{"formula": "GaAlNP", "sg": "No. 160", "xc": "DFT (LDA)", "remark": "without LO-TO splitting", "highest optical phonon frequency at Γ [cm-1]": 678}
{"formula": "Sn2S3Se", "sg": "Ima2", "xc": "DFT-r2SCAN", "lattice parameter a [Å]": 7.532, "b-axis length [Å]": 10.55, "unit-cell parameter c [Å]": 7.418, "ρ [g cm⁻³]": 4.651, "nearest-neighbor distance averaged over all atoms [Å]": 2.600, "shortest S–neighbor distance in the first coordination shell [Å]": 2.579}
{"formula": "CaMn2As2", "sg": "P-3m1", "xc": "r²SCAN+SOC", "remark": "not the ground state", "magnetization M [Bohr magnetons per atom]": 1.96}
{"formula": "zinc-blende cadmium(II) telluride", "sg": "No. 216", "case": "+1.6% axial strain along [110] at fixed cross-section", "xc": "PBEsol+D3", "remark": "without LO-TO splitting", "highest optical phonon frequency at Γ [cm-1]": 156, "experiment": "unstrained CdTe (F-43m): highest zone-centre phonon = 141 cm⁻¹ (Raman scattering)"}
{"formula": "GaInAsSb", "sg": "P3m1", "case": "-0.75% biaxial strain in the (11-20) plane", "xc": "DFT-r2SCAN", "lowest zone-centre optic mode frequency (negative when imaginary) [cm-1]": 27.03}
{"formula": "Li2BeSnS4", "sg": "No. 82", "xc": "DFT-r2SCAN", "low-frequency dielectric constant": 7.5}
{"formula": "B2PSb", "sg": "No. 160", "xc": "DFT-r2SCAN", "remark": "without LO-TO splitting", "highest optical phonon frequency at Γ [cm-1]": 768}
{"formula": "TiPdTe4", "sg": "P-3m1", "xc": "DFT-PBEsol", "intrinsic resistivity at 300 K [micro-ohm cm]": 48.9}